First-principles data

compound & space group & system & theory & V/N [Å3/atom] & experimental value \\
\hline
SrGe2Br6 & C2/m & - & rev-vdW-DF2 & 32 & - \\
Ag1 Sb1 Te2 & Cmmm, No. 65 & - & PET-MAD-S 1.6 (machine-learned potential) & 28 & Ag1 Sb1 Te2 (P4/mmm): volume = 27.91 Å³/atom (293 K, diffraction) \\
Cd1 Pd7 & Fm-3m, No. 225 & - & DFT (LDA) & 15 & - \\
La6 O12 U1 & R-3, No. 148 & +1.5% biaxial strain in the (0001) plane & DFT-PBEsol & 17 & unstrained La6 O12 U1 (R-3): volume = 16.62 Å³/atom (diffraction) \\
Al1 Ca1 Ga1 Pd5 & Cmcm, No. 63 & - & PET-OMAD-S (machine-learned potential) & 15 & - \\
CaLiGa3 & I-4m2 & -1.5% uniaxial strain along [100] & PET-OMAD-S (machine-learned potential) & 19 & - \\
2H-TaS2 & - & +2.4% uniaxial strain along [1-100] & vdW-DF3-opt2 & 19 & unstrained TaS2 (P63/mmc): volume = 19.18 Å³/atom (diffraction) \\
Ag5 S4 Sb1 & C2/m, No. 12 & +2% uniaxial strain along [100] & SOGGA & 19 & unstrained Ag5 S4 Sb1 (Cmc21): volume = 20.87 Å³/atom (diffraction) \\
Hf1 S6 Sn1 Ta1 & Cm, No. 8 & - & rev-vdW-DF2 & 22 & - \\
MnGaO3 & P63/mmc & - & DFT-PBEsol & 10 & - \\
2H-GaSb & - & - & DFT-r2SCAN & 29 & - \\
La4AgS7 & C2/m & +1.2% biaxial strain in the (010) plane & PET-OMat-S (machine-learned potential) & 26 & - \\
Ba1 Cu1 F1 Te1 & P4/nmm, No. 129 & - & PET-OMAD-S (machine-learned potential) & 22 & - \\
C8H6N2S6 & P21/c & at 0.5 GPa & r2SCAN+D3(BJ) & 13 & C8H6N2S6 (P21/c) at ambient pressure: volume = 13.60 Å³/atom (150 K, diffraction) \\
ε-Ag3Sn & - & -1% biaxial strain in the (100) plane & DFT-HSE06 & 19 & unstrained Ag3Sn (Pmmn): volume = 18.49 Å³/atom (diffraction) \\
ordered Sn0.2Ge0.8Se & C2/m, No. 12 & -0.5% uniaxial strain along [100] & DFT-PBEsol & 22 & - \\
Ti3AuIn2 & P4/mmm & - & DFT-PBEsol & 18 & - \\
Ag1 Cd1 Y2 & P4/mmm, No. 123 & +2.4% biaxial strain in the (001) plane & mBEEF & 26 & - \\
O6 Sb1 Sr1 V1 & P1, No. 1 & - & DFT-r2SCAN & 14 & - \\
SrNiPdSi & P-3m1 & - & WC & 19 & - \\
Au3 V1 & P63/mmc, No. 194 & - & SevenNet-0 (machine-learned potential) & 17 & - \\
Hf1 S4 Se4 Ti2 Zr1 & C2/m, No. 12 & at 4 GPa & PET-MAD-S 1.6+D3(BJ) (machine-learned potential) & 20 & - \\
PdIn2Br4Cl2 & I4/mmm & -1.5% uniaxial strain along [001] & r2SCAN-L & 28 & - \\
Br1 Cl3 Cs2 I2 Sn1 & Cm, No. 8 & - & DFT-PBEsol & 36 & - \\